Computed values

When kesterite copper zinc tin selenide in I-4 (under an applied pressure of 6 GPa) is calculated with GGA-PBEsol, the lowest optical-branch frequency at the BZ center (negative for an imaginary mode) is 44.89 cm⁻¹, the mean κ_lat (T = 300 K) is 5.519 W m⁻¹ K⁻¹, the phonon thermal conductivity perpendicular to the c-axis at 300 K is 5.548 W m⁻¹ K⁻¹, the c-axis phonon thermal conductivity κph at T = 300 K is 5.458 W m⁻¹ K⁻¹ and the mean κ_lat of the monoisotopic crystal at T = 300 K is 5.620 W m⁻¹ K⁻¹. When Cu2ZnSnSe4 (I-4) is measured, the thermal conductivity is 3.75 W/(m K) (at slightly above 300 K, on a pressed powder). When Cu2ZnSnSe4 (I-4) at ambient pressure is measured, the thermal conductivity is 3.3 W/(m K) (300 K) and the thermal conductivity is 3.2 W/(m K).
When SrPtBi2 intermetallic in Cmmm is calculated with PET-OMAD-S (machine-learned potential), the lowest optical-branch frequency at the BZ center (negative for an imaginary mode) is 49.59 cm⁻¹.
We ran r²SCAN on CdZn3O4 in P-4m2 (+0.5% uniaxial strain along [001]) and found that its lowest optical-branch frequency at the BZ center (negative for an imaginary mode) is 63.94 cm⁻¹.
When Cd6S3Se2Te in R3m is calculated with r²SCAN, the lowest optical-branch frequency at the BZ center (negative for an imaginary mode) is 19.96 cm⁻¹, the mean κ_lat (T = 300 K) is 4.065 W m⁻¹ K⁻¹, the phonon thermal conductivity perpendicular to the c-axis at 300 K is 4.547 W m⁻¹ K⁻¹, the c-axis phonon thermal conductivity κph at T = 300 K is 3.101 W m⁻¹ K⁻¹ and the mean κ_lat of the monoisotopic crystal at T = 300 K is 4.144 W m⁻¹ K⁻¹.